First-principles data

1. Au2 Ba1 La1 Zn1 (Pmmn, No. 59): r2SCAN bulk elastic modulus 50 GPa
2. Cd1 Ge1 In3 N5 (C2221, No. 20): r2SCAN volume 14.6 A^3/atom
3. Cu1 Te1 (P-3m1, No. 164): r2SCAN+rVV10 bulk elastic modulus 33 GPa
4. La2 S5 Sb1 (Aea2, No. 41): r2SCAN calculated density 4.28 g/cm³, formation energy with respect to competing phases 191 meV atom⁻¹, E_coh per atom 4.63 eV per atom
5. Pt4CuAl (Cm): LDA net magnetization 0.00 μB/atom
6. NiCuAs2 (P-3m1): r2SCAN net magnetization 0.00 μB/atom
7. Ba1 Mo2 O8 Rb2 (R-3m, No. 166): r2SCAN+rVV10 net magnetization 0.00 μB/atom
8. Sr4Te3Cl2 (P-3m1): G0W0@r2SCAN (with r2SCAN's spin-orbit coupling added) theoretical G0W0+SOC direct band gap 4.28 eV, theoretical difference between the direct and fundamental band gaps (G0W0+SOC) 0.77 eV
9. As1 Cu1 Se1 (Pbcn, No. 60): r2SCAN volume 21.4 A^3/atom [experiment: volume 21.29 Å³/atom (diffraction)]
10. Ba2 Ca2 O10 Sn3 (Cmce, No. 64): r2SCAN+rVV10 calculated density 6.16 g/cm³, formation energy with respect to competing phases 46 meV atom⁻¹, E_coh per atom 5.42 eV per atom
11. Ba8 Ca8 Mg7 P16 Si1 (Pm, No. 6): LAK (remark: the magnetic order is undecided) maximum magnetic moment on an individual atom 0.14 μ_B, μ0M 0.01 T
12. Ca2 H6 Rh1 (Fm-3m, No. 225): r2SCAN calculated density 3.38 g/cm³, formation energy with respect to competing phases -7 meV atom⁻¹, E_coh per atom 3.27 eV per atom, electronic density of states at the Fermi level N(EF) 0.15 per eV per atom